{"compound": "AuAgCl₆ (gold silver chloride)", "space_group": "P312", "method": "SCAN+rVV10", "theoretical smallest direct gap [eV]": 0.408}
{"compound": "sodium yttrium sulfide", "space_group": "I4₁/amd", "method": "DSH", "theoretical smallest direct gap [eV]": 3.726}
{"compound": "Li2SnF6", "space_group": "P-31m", "method": "AM05", "theoretical smallest direct gap [eV]": 5.465}
{"compound": "P₂Se", "space_group": "P2₁/m", "system": "(001) in-plane biaxial strain of +0.75%", "method": "HSE06+D3(BJ)", "theoretical smallest direct gap [eV]": 0.882, "energy relative to the unstrained cell [meV/atom]": 0.979, "mean in-plane stress, positive in tension [GPa]": 1.166}
{"compound": "thallium bismuth telluride", "space_group": "R3m", "method": "HSE06", "theoretical smallest direct gap [eV]": 0.930}
{"compound": "α-quartz germanium oxide", "space_group": "P3₁21", "experiment": "band gap 6.6 eV (hexagonal, quartz type)", "method": "HSE06", "theoretical smallest direct gap [eV]": 5.574}
{"compound": "La₂SeF₂Cl₂", "space_group": "R-3m", "system": "uniaxial ε_[1-100] = +2.4%, ε⊥ = 0", "method": "LDA", "theoretical smallest direct gap [eV]": 2.507}
{"compound": "tellurium disulfide", "space_group": "C2", "system": "ε_biax = +3.6% in the (100) plane, all other strains zero", "method": "r2SCAN+D4", "theoretical smallest direct gap [eV]": 1.380}
{"compound": "zinc-blende CdS", "space_group": "F-43m", "experiment": "band gap 2.53 eV (zincblende, 300 K, direct)", "method": "evGW@r2SCAN", "theoretical smallest direct gap [eV]": 2.486}
{"compound": "Y₄S₄TeSe", "space_group": "C2/m", "method": "LDA", "theoretical smallest direct gap [eV]": 1.909}
{"compound": "Hf2SSeTe2", "space_group": "P3m1", "method": "r2SCAN+rVV10", "remark": "doubtful: the gap is so narrow that the bands may be crossed or inverted", "theoretical smallest direct gap [eV]": 0.782}
{"compound": "magnesium sulphate", "space_group": "I-4", "method": "HSEsol", "theoretical smallest direct gap [eV]": 7.492}
{"compound": "2H delafossite copper gallium oxide", "experiment": "CuGaO2 (Pna21): band gap 1.47 eV (powder, diffuse reflectance absorption edge)", "method": "B1WC", "theoretical smallest direct gap [eV]": 3.449}
{"compound": "C40 chromium disilicide", "space_group": "P6₂22", "system": "(0001) in-plane biaxial strain of -1.5%", "experiment": "unstrained CrSi2 (P6222): smallest direct gap 0.67 eV (optical absorption)", "method": "revM11", "theoretical smallest direct gap [eV]": 6.317}
{"compound": "MgCu₂O₄ (magnesium copper oxide)", "space_group": "Pmna", "method": "r2SCAN", "theoretical smallest direct gap [eV]": 1.197}
{"compound": "Ta₂Se₅ (tantalum selenide)", "space_group": "C2/c", "method": "HSE06", "theoretical smallest direct gap [eV]": 0.535}